hybrid DFT (HSE06) predicts that BiSb₃Se₄Te₂ (space group Cm, no. 8) has a computed bandgap energy of 0.59 eV. SCAN predicts that TaPdGe (space group P-6m2) (remark: doubtful: the cell isn't fully relaxed) has an atomic volume of 15.4 Å^3/atom. DFT-PBEsol predicts that NbTa (space group Fd3̄m, no. 227) has a single-crystal elastic constant C44 of 49.96 GPa, a polycrystalline Poisson's ratio ν (Hill average) of 0.368, a longitudinal acoustic velocity (polycrystalline average) of 4.582 km/s, a speed of sound (shear waves, polycrystal) of 2.095 km/s and a θ_D from elastic constants of 270.3 K. In experiments on NbTa (alloy, Im-3m), the Debye temperature is 239 K (calorimetric, T³ term of normal-state heat capacity). DFT (LDA) gives CoNiTe₄ (space group P2₁/c, no. 14) (remark: doubtful: it includes the strain energy of another functional's geometry) an alloy formation enthalpy from the Pa3̄ parent compounds NiTe₂ and CoTe₂ of -1.268 meV/atom. HISS predicts that AuF₆Sb (space group R3̄, no. 148) has a frequency of the lowest Γ-point optical mode (negative values denote imaginary frequencies) of 31.91 1/cm. rVV10 predicts that HfPtS₆V (space group P3m1, no. 156) has an enthalpy of formation of -1.00 eV per atom. PET-OMAD-S (machine-learned potential) gives silicon carbide (SiC) (space group I2₁2₁2₁, no. 24) ((001) plane strained biaxially by +0.5%) an atomic volume of 11.0 Å^3/atom. Measurements on unstrained SiC (R3m) find a volume of 10.33 Å³/atom (diffraction). SCAN predicts that KMg₄Sr (space group F4̄3m, no. 216) has an enthalpy of formation of 0.05 eV per atom. hybrid DFT (HSE06) gives Ge₃Si₆Sn (space group I4̄m2, no. 119) (uniaxial [110] strain of -3%) a computed bandgap energy of 0.52 eV. DFT (r2SCAN) predicts that Y2TeSe (space group R3m) has a N(E) within ~0.2 eV of E_F of 0.183 states/eV per atom. DFT (r2SCAN) gives La₂MgY (space group P4mm, no. 99) ((001) plane strained biaxially by +1.6%) a N(E) within ~0.2 eV of E_F of 1.288 states/eV per atom, a mean Fermi velocity ⟨v_F⟩ of 2.795 10⁵ m/s, a total energy per atom referenced to zero strain of 1.408 meV/atom and a direction-averaged in-plane stress σ_ip (positive for tension) of 0.452 GPa. PET-OMAD-S (machine-learned potential) gives HNZn₂ (space group R3̄m, no. 166) (remark: without LO-TO splitting) a top zone-centre optical mode of 975 1/cm.